Simulation summary

Crystal, Space group, System, measured, Theory, Calculated band gap [eV]
Ni3Ga2Sn2, Cm, -1% uniaxial strain along [100], -, DFT-LDA, 0.00
monoclinic LiNbSO, #6, -, -, hybrid DFT (HSE06), 0.00
trigonal Ga2O3, #164, -, "Ga2O3 (beta, monoclinic, C2/m): band gap 4.85 eV", HSE06@PBE, 3.96
tetragonal InAgF2Cl2, #99, at 3 GPa, -, DFT (r2SCAN), 0.00
monoclinic GaSb3Se2Te4, #8, -, -, hybrid DFT (HSE06), 0.00
ScAl3O6, Cm, +2.4% biaxial strain in the (100) plane, -, vdW-DF-cx, 4.05
orthorhombic Ge2N2O, #36, (100)-plane biaxial strain: -3.6%, -, DFT-LDA, 2.69
vacancy-ordered double perovskite K2TiCl6, -, -, -, DFT-LDA, 1.95
rhombohedral H2ZrMoO6, #148, -, -, LDA (VWN), 1.47
monoclinic ordered Sn0.125Ge0.125Si0.75O2, #5, -, -, DFT (PBE), 3.96
tetragonal GdMn2Ge2, #139, -, -, DFT (PBE), 0.00
tetragonal BaTiO3, P4mm, +1% uniaxial strain along [100], "BaTiO3 (P4mm): band gap 3.1 eV (undoped, approximate)", hybrid DFT (HSE06), 3.29
cubic Pr2NiTiO6, #225, at 8 GPa, -, RPBE+U, 0.00
HfZr2CN2, I4mm, "+2.4% biaxial strain in the (001) plane, other dimensions held", -, DFT (PBEsol), 0.00
monoclinic ordered Ge0.875Sn0.125, #8, -, "Ge0.875Sn0.125 (alloy, Fd-3m): band gap 0.49 eV (film, 4 K, photoluminescence peak)", GFN1-xTB (tight binding), 0.00
orthorhombic MgZn2O3, #44, -, "MgZn2O3 (alloy, P63mc): band gap 3.99 eV (film, optical transmission)", HSE06@PBE, 3.26
orthorhombic TaNbO5, #26, +1.5% strain applied along the [010] axis, -, HSE06@PBE, 4.54
GeSiO4, Fmmm, -, -, HSE06@PBE, 6.07
cubic Li3SrAlTe4, #215, (001)-plane biaxial strain: -2%, -, HSEsol, 2.15
trigonal LaScMn2O6, #164, -, -, LAK, 0.00
tetragonal Si2CGe, #122, (001)-plane biaxial strain: +2%, -, GW (G0W0@PBE), 0.73
wurtzite AlSb, P63mc, +1.6% biaxial strain in the (0001) plane, "unstrained AlSb (zincblende, F-43m): band gap 1.62 eV", DFT (PBEsol), 0.71
gamma-Si3N4, Fd-3m, at 4 GPa, "Si3N4 (Fd-3m) at ambient pressure: band gap 4.85 eV (powder, soft X-ray emission and absorption)", PBEsol0, 5.48
MgTlH3, Pm-3m, +1% biaxial strain in the (110) plane, -, TASK, 2.10
GaS, -, two-dimensional crystal, -, DFT-LDA, 2.58
tetragonal Sn2AlTaO6, #123, -, -, DFT (PBEsol), 1.03
monoclinic ordered WS1.5Se0.5, #8, at 3 GPa, -, PBE0@PBE, 1.77
rhombohedral InGaO3, #155, -, "InGaO3 (β-Ga2O3 type, C2/m): band gap 3.3 eV (approximate)", PBE+D3, 1.70
tetragonal ordered Zn2Ge0.5Si0.5O4, #82, "ε = +2% along [110], all other strain components zero", -, DFT (PBE), 2.13
trigonal ordered Hg0.5Zn0.5Te, #156, (0001)-plane biaxial strain: +1.5%, -, DFT (PBE), 0.00
tetragonal Pb2TiSnO6, #87, -, -, hybrid DFT (HSE06), 3.48
InS, I4/mcm, -, "InS (β, orthorhombic, Pnnm): band gap 2.07 eV (indirect)", hybrid DFT (HSE06), 0.70